Simulation summary

With PBE, we obtain for Ag3NbS2Te2 [Cmm2] a volume of 28.1 Å³ per atom. Calculations on C [Fd-3m] (at 1.5 GPa) with PBE yield a volume of 5.7 Å³ per atom. Measurements on C (Fd-3m) at ambient pressure find a volume of 5.67 Å³/atom (323 K, diffraction).